Calculated properties

HgS (space group P6_3mc, no. 186) by Stillinger-Weber (force field) -> elastic stiffness coefficient c44 21.88 GPa, Hill-averaged Poisson ratio 0.342, longitudinal wave speed cL in a polycrystal 3.622 km s⁻¹, vt (polycrystal) 1.776 km s⁻¹, Debye temperature derived from elastic moduli 202.7 K [expt.: HgS (cinnabar, P3121): longitudinal speed of sound 2.4 km/s, transverse speed of sound 1.27 km/s; HgS (phase not stated): Debye temperature 152 K (calorimetric, extrapolated to 0 K)]
Sn4Ge9Si3 (space group Cm, no. 8), -1% (100) biaxial strain by GFN1-xTB (tight binding) -> total energy per atom referenced to zero strain 2.055 meV atom⁻¹, mean in-plane stress (negative in compression) -1.313 GPa
Hf3S5Se, isolated sheet by DFT (r2SCAN) -> computed Eg^dir 1.599 eV
MgS (space group P6_3mc, no. 186), -3% (0001) biaxial strain by PET-MAD-S 1.6 (machine-learned potential) -> total energy per atom referenced to zero strain 14.08 meV atom⁻¹, mean in-plane stress (negative in compression) -3.414 GPa
Pt2CuAl (space group P4/mmm, no. 123), +1.2% [001] uniaxial strain by DFT (LDA) (remark: without LO-TO splitting) -> highest-frequency Γ mode without LO–TO splitting 269 cm⁻¹
PbZrO3 (space group Amm2) by DFT (PBE) -> a-axis length 4.163 Å, b 5.924 Å, c-axis lattice parameter 6.081 Å, calculated density 7.672 g/cm³, mean nearest-neighbor separation 2.110 Å [expt.: a = 4.134, b = 5.89, c = 5.897 Å (diffraction, on the paper's own axes); PbZrO3 (Pbam): density 8.3 g/cm³]
ZrGe (space group Fm-3m, no. 225) by DFT (PBEsol) -> elastic stiffness coefficient c44 25.66 GPa
GeZr2NbO8 (space group P-4m2, no. 115), using the HfZr2NbO8 cell parameters by DFT (PBE) (remark: doubtful) -> electronic density of states near the Fermi level (within about 0.4 eV) 0.214 states/eV per atom
Sn2LaNbO6 (space group Fm-3m, no. 225) by optB88-vdW -> directionally averaged hole effective mass (harmonic mean) 0.475 m_e
SnSiO4 (space group P2_1/c, no. 14), at a pressure of 2 GPa by rigid-ion Morse (force field) -> volume 10.0 Å³/atom
Cs2VW3O12 (space group Cm, no. 8) by PBE+U -> volume 15.7 Å³/atom
MgSnN2 (space group R3m, no. 160), +1% [0001] uniaxial strain by SevenNet-0+D3(BJ) (machine-learned potential) -> volume 14.2 Å³/atom
L10 IrV (space group P4/mmm) by DFT (LDA) -> computed VBM–CBM gap 0.00 eV
Co4NiSi10 (space group R-3m, no. 166), -1.5% (10-10) biaxial strain by DFT (PBE) -> electronic density of states near the Fermi level (within about 0.4 eV) 0.286 states/eV per atom, total energy per atom referenced to zero strain 5.585 meV atom⁻¹, mean in-plane stress (negative in compression) -4.643 GPa
B2 MnPd (space group Pm-3m, no. 221) by DFT (LDA) (remark: not the ground state) -> volume 13.9 Å³/atom [expt.: volume 15.63 Å³/atom (diffraction)]
MoSSe, isolated sheet by DFT (r2SCAN) (remark: doubtful) -> IP 6.22 eV